{"formula": "Cd2Mg3S2Te3", "sg": "Cm", "xc": "PET-OMAD-S+D3(BJ) (machine-learned potential)", "K0 [GPa]": 46}
{"formula": "antiperovskite GeOSr3", "sg": "Pnma", "case": "pressure: 2 GPa", "xc": "HSE06", "calculated minimum direct band gap [eV]": 0.774, "median of the optical transition energies [eV]": 2.878}
{"formula": "MgNi2Te3", "sg": "P6322", "case": "+0.8% biaxial strain in the (0001) plane", "xc": "r2SCAN", "lattice strain perpendicular to the (0001) planes [%]": -0.969}
{"formula": "C2H7N3O2", "sg": "P-1", "case": "ε_biax = +1.2% in the (010) plane", "xc": "HSE06+D3", "calculated minimum direct band gap [eV]": 5.272, "reciprocal of the direction-averaged inverse hole effective mass [mₑ]": 3.688, "energy difference ΔE with respect to the unstrained lattice [meV/atom]": -0.029, "direction-averaged in-plane stress σip (positive for tension) [GPa]": 0.336}
{"formula": "NbTa2W5", "sg": "Pm", "xc": "MACE-MPA-0 (machine-learned potential)", "lowest optical phonon frequency at Γ (imaginary shown as negative) [cm⁻¹]": 129.6}
{"formula": "BePb5S4Te2", "sg": "P3m1", "xc": "r2SCAN", "reciprocal of the direction-averaged inverse hole effective mass [mₑ]": 1.669}
{"formula": "stannite-type Cu2HgSe4Sn", "case": "ε_biax = +1.2% in the (001) plane", "xc": "r2SCAN", "calculated bandgap energy [eV]": 0.00, "experiment": "unstrained Cu2HgSe4Sn (tetragonal, I-42m): band gap 0.17 eV"}
{"formula": "AgAu3In4O8", "sg": "Imm2", "xc": "HLE17", "remark": "doubtful", "reciprocal of the direction-averaged inverse hole effective mass [mₑ]": 3.568}
{"formula": "PtSe8TiZr2", "sg": "P2/m", "case": "pressure: 1 GPa", "xc": "rev-vdW-DF2", "V/N [Å3/atom]": 22.6}
{"formula": "BiIn2Ni3", "sg": "P-6m2", "xc": "LDA", "calculated bandgap energy [eV]": 0.00}
{"formula": "NbTaW6", "sg": "Amm2", "xc": "BEEF-vdW", "density of states N(E) averaged over approximately EF ± 0.4 eV [states/eV per atom]": 0.413}
{"formula": "RbRuS2", "sg": "C2/c", "case": "at 1.5 GPa", "xc": "r2SCAN", "V/N [Å3/atom]": 24.7}
{"formula": "Cr2Ta5V", "sg": "I4/mmm", "case": "ε_biax = +4.5% in the (110) plane, all other strains zero", "xc": "r2SCAN", "energy difference ΔE with respect to the unstrained lattice [meV/atom]": 81.34, "direction-averaged in-plane stress σip (positive for tension) [GPa]": 16.80}
{"formula": "Br7STa3", "sg": "Cm", "case": "-1.5% [010] uniaxial strain", "xc": "HSE12", "calculated bandgap energy [eV]": 1.85}
{"formula": "Co2Ge2Np", "sg": "I4/mmm", "xc": "PBEsol+U", "net magnetic moment μ [μ_B/atom]": 0.80}
{"formula": "MgO3Ti", "sg": "Cmcm", "xc": "HSE06", "calculated bandgap energy [eV]": 3.47, "experiment": "MgO3Ti (R-3): band gap 3.7 eV (298 K)"}
{"formula": "CrCu2Ni5", "sg": "I4/mmm", "xc": "MACE-MPA-0 (machine-learned potential)", "remark": "without LO-TO splitting", "highest optical phonon frequency at Γ [cm⁻¹]": 266}
{"formula": "rock-salt BiPu", "xc": "MACE-MPA-0 (machine-learned potential)", "K0 [GPa]": 44, "experiment": "bulk modulus 61 GPa (NaCl type)"}
{"formula": "CoGeO3", "sg": "R32", "xc": "r2SCAN", "K0 [GPa]": 215}
{"formula": "BInP2", "sg": "P3m1", "xc": "r2SCAN", "density of states N(E) averaged over approximately EF ± 0.2 eV [states/eV per atom]": 0.099}
{"formula": "AlB2-type TaB2", "sg": "P6/mmm", "xc": "MS2", "V/N [Å3/atom]": 9.0, "experiment": "volume 8.90 Å³/atom (diffraction)"}
{"formula": "CdSe7Zn6", "sg": "R3m", "case": "ε_biax = +1.5% in the (0001) plane, all other strains zero", "xc": "r2SCAN+D3(BJ)", "calculated minimum direct band gap [eV]": 1.438}
{"formula": "CSe4Y5", "sg": "I4/m", "xc": "HSE06", "formation enthalpy [eV per atom]": -1.75}
{"formula": "CeCu2LaSi2", "sg": "P-6m2", "xc": "LDA", "density of states N(E) averaged over approximately EF ± 0.4 eV [states/eV per atom]": 1.784, "electron spin polarization in an energy window around EF [%]": 21.52, "largest atomic spin magnetic moment [μ_B]": 0.312}